First-principles data

Formula, Space group, Case, Theory, Result, observed
In2SrS4, I422, -, MS2, theoretical minimum vertical band gap 2.802 eV, -
ErKO2, R-3m, "ε_[0001] = +0.8%, uniaxial", GGA-PBEsol, length of lattice vector c 18.55 Å, "unstrained ErKO2 (R-3m): a = 3.43, c = 18.58 Å"
Rb2NaMnH6, P-3m1, -, BEEF-vdW, elastic stiffness constant C44 3.13 GPa; largest local magnetic moment (spin contribution) 2.059 Bohr magnetons; Hill-averaged Poisson ratio 0.262; longitudinal wave velocity of the polycrystalline aggregate 3.092 km s⁻¹; transverse elastic wave velocity in the polycrystal 1.756 km s⁻¹; Debye temperature ΘD from the average sound velocity 221.2 K, -
ZnPbTe2, R3m, under biaxial strain of +2% in the (0001) plane, DFT-LDA, mean atomic volume 33 Å³/atom, -